EuCu4P3 (P4/mmm): calculated and measured properties

Lattice constant a. Calculations give 3.956 Å with DFT-PBEsol. In the lab it is 4.058 Å (293 K, diffraction).

Volume. Calculations give 15.31 Å³/atom with DFT-HSE06, 14.28 Å³/atom with LDA+U, 14.44 Å³/atom with DFT-PBEsol, 15.14 Å³/atom with SevenNet-0 (machine-learned potential), 14.93 Å³/atom with DFT-r2SCAN, 14.71 Å³/atom with r2SCAN+rVV10 and 15.56 Å³/atom with optPBE-vdW. In the lab it is 15.31 Å³/atom (293 K, diffraction).

Lattice constant c. Calculations give 7.384 Å with DFT-PBEsol. In the lab it is 7.44 Å (293 K, diffraction).